DFT results

Calculations on the (1 0 0) surface of intermetallic Ti5Os8Sn3 (space group Pm-3m) with r²SCAN+rVV10 yield a specific surface energy of 3.11 J m⁻².
Calculations on zircon-type LuAsO4 with r²SCAN yield a magnetic moment per atom of 0.00 μB per atom.
Calculations on strontium zirconium oxide (Sr3Zr2O6) (space group Cmc21) with r²SCAN yield a shear modulus of elasticity of 55 GPa and a Young's modulus of 139 GPa.
With r²SCAN+rVV10, we obtain for Ta3SiTe6 (space group Pnma) a volume per atom of 26.0 Å3/atom.
Calculations on GdAl23GeSi5O48 (space group Pm) with r²SCAN yield a formation enthalpy of -3.15 eV per atom.
With r²SCAN+U+rVV10, we obtain for copper tantalum oxide (CuTaO4) (space group Imma) a formation enthalpy of -1.99 eV per atom.
Calculations on calcium tantalum oxide (Ca4Ta2O9) (space group P3c1) with r²SCAN yield a shear modulus of elasticity of 66 GPa and a Young's modulus of 171 GPa.
Calculations on gold titanium nitride (Au2Ti4N3) (space group P-3m1) with r²SCAN yield a formation enthalpy of -1.43 eV per atom.
Calculations on MgCN2 (space group R-3m) with HSE yield a theoretical bandgap energy of 5.08 eV.
With r²SCAN, we obtain for the (100) surface of Hf3Sn2O8 (space group Pc) a specific surface energy of 0.08 J m⁻².
With r²SCAN, we obtain for molybdenum arsenide (Mo5As4) (space group I4/m) a D_calc of 8.49 g/cc, an E_hull (compound itself excluded from the hull) of -74 meV atom⁻¹, an atomization energy per atom of 4.72 eV per atom and an electronic density of states at the Fermi level N(EF) of 0.41 per eV per atom.
With r²SCAN+rVV10, we obtain for CuAu-ordered AgInS2 a volume per atom of 24.2 Å3/atom. In experiments on AgInS2 (R-3m), the volume is 19.76 Å³/atom (diffraction).
Calculations on manganese niobium oxide (Mn3Nb7O14) (space group Cmcm) with r²SCAN yield a D_calc of 6.04 g/cc, an E_hull (compound itself excluded from the hull) of 22 meV atom⁻¹, an atomization energy per atom of 6.40 eV per atom and an electronic density of states at the Fermi level N(EF) of 0.13 per eV per atom.
Calculations on palladium zinc arsenide (Pd30Zn4As) (space group Pmmm) with r²SCAN yield a volume per atom of 14.8 Å3/atom.
With r²SCAN, we obtain for bismuth niobium oxide (BiNb2O6) (space group Pmc21) a volume per atom of 13.7 Å3/atom.
With r²SCAN, we obtain for hafnium aluminum germanide (HfAl2Ge) (space group I4/mmm) a volume per atom of 16.9 Å3/atom.
Calculations on calcium indium telluride (Ca3In2Te4) (space group P-3m1) with r²SCAN yield a formation enthalpy of -1.36 eV per atom.
Calculations on hafnium lead boride (Hf3PbB) (space group Pm-3m) with r²SCAN yield a formation enthalpy of -0.32 eV per atom.
Calculations on lanthanum aluminum rhodium oxide (La2AlRhO6) (space group R-3) with r²SCAN yield an incompressibility of 197 GPa.
With r²SCAN, we obtain for KSiTe2 (space group Fmm2) a D_calc of 3.48 g/cc, an E_hull (compound itself excluded from the hull) of 40 meV atom⁻¹ and an atomization energy per atom of 3.11 eV per atom.
Calculations on Zr5CuZn3 (space group I4mm) with r²SCAN yield a D_calc of 7.05 g/cc, an E_hull (compound itself excluded from the hull) of 19 meV atom⁻¹, an atomization energy per atom of 4.32 eV per atom and an electronic density of states at the Fermi level N(EF) of 0.47 per eV per atom.
With r²SCAN+D4, we obtain for V3Se3I (space group P3m1) an incompressibility of 38 GPa.
Calculations on Ba2BeS2F2 (space group Ibam) with r²SCAN+rVV10 yield an incompressibility of 48 GPa.
With a fit to the RPA's screening (on r²SCAN's bands), we obtain for Ca2SeS (space group P-6m2) a range-separation parameter μ of 1.25 Å⁻¹.